Computed values

Formula & Functional & Lattice constant a [Å] & experiment \\
\hline
inverse Heusler Fe2CoSi & HSEsol & 5.562 & a = 5.64 Å (polycrystal, 295 K, powder X-ray diffraction) \\